First-principles data

r2SCAN+rVV10 run on C3H9Cl3GaOP (space group Cc) finished: volume = 13.3 Å³/atom; vs measured: volume = 13.82 Å³/atom (diffraction)